Calculated properties

According to DFT (r2SCAN), monoclinic Na$_{3}$La$_{2}$(BO$_{3}$)$_{3}$ (C2, No. 5) has a mass per unit volume of 4.10 g/cm3 and a cohesive energy of 6.11 eV per atom.
According to DFT (r2SCAN), orthorhombic AlB$_{3}$O$_{6}$ (Imm2, No. 44) has a mass per unit volume of 1.81 g/cm3, an E$_{compound}$ − E$_{competing}$ phases of 128 meV/atom and a cohesive energy of 6.55 eV per atom.
According to DFT (r2SCAN), tetragonal Ce$_{3}$Ni$_{2}$B$_{2}$N$_{3}$ (I4/mmm, No. 139) has a shear modulus μ of 92 GPa and an E-modulus of 232 GPa.
At the r2SCAN+D4 level, triclinic P$_{8}$S$_{19}$ (P1, No. 1) shows a magnetic moment per atom of 0.00 μ_B/atom.
At the DFT (r2SCAN) level, monoclinic CsSbO$_{2}$ (C2/c, No. 15) shows a magnetic moment per atom of 0.00 μ_B/atom.
According to DFT (r2SCAN), Ba2Os2Ir2B (Imm2) has a magnetic moment per atom of 0.00 μ_B/atom.
According to r2SCAN+rVV10, Cs2WCl6 (I4/mmm) has a mass per unit volume of 4.17 g/cm3, an E$_{compound}$ − E$_{competing}$ phases of -55 meV/atom and a cohesive energy of 3.76 eV per atom.
At the r2SCAN+rVV10 level, rhombohedral KNb(BO$_{3}$)$_{2}$ (R-3, No. 148) shows a volume per atom of 12.2 Å³/atom.
According to r2SCAN+U, Ca2MnGaO5 (Ima2) has a mass per unit volume of 4.29 g/cm3, an E$_{compound}$ − E$_{competing}$ phases of -4 meV/atom and an electronic DOS g(E$_{F}$) of 0.06 per eV per atom.
At the DFT (r2SCAN) level, rhombohedral Na$_{2}$Ca$_{3}$Ta$_{2}$O$_{9}$ (R32, No. 155) shows a volume per atom of 14.0 Å³/atom. Experimentally, it has a volume of 13.77 Å³/atom (293 K, diffraction).
According to DFT (r2SCAN), YbAuSb (P63mc) has a volume per atom of 24.1 Å³/atom. As measured, it has a volume of 22.87 Å³/atom (diffraction).
At the DFT (r2SCAN) level, hexagonal CeNiSb (P6$_{3}$/mmc, No. 194) shows a mass per unit volume of 7.71 g/cm3, an E$_{compound}$ − E$_{competing}$ phases of 40 meV/atom, a cohesive energy of 4.63 eV per atom and an electronic DOS g(E$_{F}$) of 0.43 per eV per atom.
According to DFT (r2SCAN), orthorhombic La$_{4}$Sc$_{2}$RuSi$_{3}$ (Immm, No. 71) (no spin) has a formation enthalpy of -0.59 eV per atom.
According to r2SCAN+rVV10, orthorhombic K$_{2}$BiF$_{5}$ (Pnma, No. 62) has a formation enthalpy of -2.88 eV per atom.
At the DFT (r2SCAN) level, orthorhombic CsOH (Cmc2$_{1}$, No. 36) shows a calculated bandgap of 4.53 eV.
At the r2SCANh level, orthorhombic GeSO$_{4}$ (Pnma, No. 62) shows a calculated bandgap of 6.04 eV.
According to r2SCAN+rVV10, rhombohedral La$_{2}$AuI$_{2}$ (R-3m, No. 166) has a mass per unit volume of 6.60 g/cm3, a cohesive energy of 4.33 eV per atom and an electronic DOS g(E$_{F}$) of 0.446 per eV per atom.
At the DFT (PBE) level, rhombohedral NiMnCr$_{2}$O$_{6}$ (R3, No. 146) shows a calculated minimum direct band gap of 0.62 eV.
According to r2SCAN+rVV10, orthorhombic TiAsS (Immm, No. 71) has a shear modulus μ of 79 GPa and an E-modulus of 193 GPa.
At the r2SCAN+U fit to orders level, orthorhombic RbNiFeF$_{6}$ (Pmmm, No. 47) shows a spin-wave bandwidth (total-energy mapping method) of 80 meV, a Weiss constant from a fit to ordered spin states of -357 K, a magnon velocity v$_{m}$ by energy-mapping analysis of 17.8 km s⁻¹ and a T_N^MF (total-energy mapping) of 379 K.
At the DFT (r2SCAN) level, C15 NpNi$_{2}$ shows a bulk elastic modulus of 131 GPa.
According to DFT (HSE06), rhombohedral KZnCrO$_{3}$ (R3m, No. 160) (start: HSE06) has an E$_{g}$ (HSE06 starting point for G₀W₀) of 3.56 eV.
According to r2SCAN+U, triclinic Co$_{5}$F$_{14}$ (P-1, No. 2) has a largest atom-resolved magnetic moment of 3.09 Bohr magnetons, a saturation magnetisation μ_0M_s of 0.15 T and an energetic preference for ferromagnetism over the lowest-lying alternative ordering of -83 meV per magnetic atom.
According to r2SCAN+rVV10, tetragonal Sr$_{2}$ZnO$_{2}$Br$_{2}$ (I4/mmm, No. 139) has a shear modulus μ of 32 GPa and an E-modulus of 80 GPa.